[revPBE] GeSSe, two-dimensional (2D) nanosheet: theoretical lowest direct band-gap energy E_dir = 0.765 eV
[Stillinger-Weber (force field)] W₂MoTe₆, two-dimensional (2D) nanosheet: wavenumber of the lowest-lying optical phonon at the Brillouin zone centre (negative if imaginary) = 97.56 cm⁻¹
[DFT (LDA)] BN (space group P-6m2), -0.5% uniaxial strain along [11-20]: wavenumber of the lowest-lying optical phonon at the Brillouin zone centre (negative if imaginary) = 63.65 cm⁻¹
[DFT-PBE] Cu₂H₂OS (space group Pm), +1.6% isotropic strain within the (001) plane (remark: without LO-TO splitting): top zone-centre optical mode = 3609 cm⁻¹
[DFT-PBEsol] AlCuPt₂ (space group P4/mmm), uniaxial strain ε = +2.4% along [001] (remark: doubtful): Fermi-surface average of vF = 5.518 10⁵ m/s
[DFT-PBE] 2H-LiNbS2 (space group P63/mmc), at 2 GPa: lattice parameter a = 3.350 angstrom, cell parameter along the c axis = 12.77 angstrom, ρ_calc = 4.387 g/cc, average nearest-neighbor distance ⟨dNN⟩ = 2.501 angstrom, shortest bond length from Nb to its first coordination sphere = 2.494 angstrom, largest Nb–ligand distance in the first coordination shell = 2.494 angstrom [measured: LiNbS2 (P63/mmc) at ambient pressure: a = 3.331, c = 12.9 Å (diffraction)]
[PBE+U] CoAs3O9 (space group Cc): average volume per atom = 16 Å^3/atom
[MACE-MPA-0 (machine-learned potential)] Hf2PtNiSn2 (space group R3m): Voigt–Reuss–Hill shear modulus = 62.14 GPa, aggregate Young's modulus Y (VRH) = 162.1 GPa, C11 = 222.1 GPa, C12 = 99.92 GPa, C13 = 94.28 GPa, C33 = 222.6 GPa
[DFT-PBEsol] Si2COS (space group Cc), -2.4% uniaxial strain along [010]: lattice parameter a = 9.359 angstrom, length of lattice vector b = 6.027 angstrom, cell parameter along the c axis = 5.453 angstrom, ρ_calc = 2.514 g/cc, average nearest-neighbor distance ⟨dNN⟩ = 1.783 angstrom, shortest bond length from O to its first coordination sphere = 1.642 angstrom
[DFT (LDA)] BiGaZr₂Te₂ (space group P4̄m2) (remark: doubtful): DOS within ~0.2 eV of EF = 0.216 states/eV per atom
[DFT-r2SCAN] lithium iodide (space group Fm3̄m) (remark: without LO-TO splitting): top zone-centre optical mode = 133 cm⁻¹ [measured: LiI (Fm-3m): highest zone-centre phonon = 144 cm⁻¹ (film, far-infrared transmission)]
[DFT-PBE] zirconium(IV) sulfide, two-dimensional (2D) nanosheet, uniaxially strained by +4% along a shortest lattice vector: electron affinity = 5.2 eV
[DFT-PBE] InAlAs2 (space group P3m1): average volume per atom = 26 Å^3/atom
[RPBE] RuPt₅Ge₂Si (space group Pm), under biaxial strain of +2% in the (100) plane, other dimensions fixed: DOS within ~0.2 eV of EF = 0.519 states/eV per atom
[r²SCAN+rVV10] anatase titania (space group I4₁/amd): average volume per atom = 11 Å^3/atom [measured: volume = 11.36 Å³/atom (diffraction)]
[DFT-PBEsol] MoWZr₂N₄ (space group Cm), +1% isotropic strain within the (001) plane: DOS within ~0.2 eV of EF = 0.294 states/eV per atom, total energy per atom referenced to zero strain = 4.276 meV atom⁻¹, mean in-plane stress σ∥ (positive = tensile) = 6.316 GPa
[DFT-PBEsol] CsGeClI₂ (space group P4/mmm): formation energy from the elements = -1.1 eV/atom
[DFT-PBEsol] NiFe3N (space group Pm-3m): average volume per atom = 10 Å^3/atom
[GFN1-xTB (tight binding)] Ag₄NaBr₅ (space group C2/m) (remark: without LO-TO splitting): top zone-centre optical mode = 164 cm⁻¹
[PBE0] Ag2HfMoF12 (space group Cmmm), +1% uniaxial strain along [010] (remark: doubtful: the step to a band edge, which was taken from another method's bands, may not hold here): theoretical lowest direct band-gap energy E_dir = 1.480 eV
[PET-OMat-S (machine-learned potential)] NiPtCo₂Ge₈ (space group C2/m), +0.8% isotropic strain within the (001) plane: total energy per atom referenced to zero strain = 0.645 meV atom⁻¹, mean in-plane stress σ∥ (positive = tensile) = 0.872 GPa
[DFT-r2SCAN] Co₅Ge₂Si₃ (space group C2/m), +1.5% isotropic strain within the (001) plane: theoretical bandgap energy = 0.0 eV
[DFT-PBE] CuAl (space group P4/mmm), in the CuNi lattice: DOS within ~0.2 eV of EF = 0.310 states/eV per atom
[DFT-PBE] TiHfPb₂O₆ (space group P4mm): hole effective mass (harmonic mean over directions) = 0.500 mₑ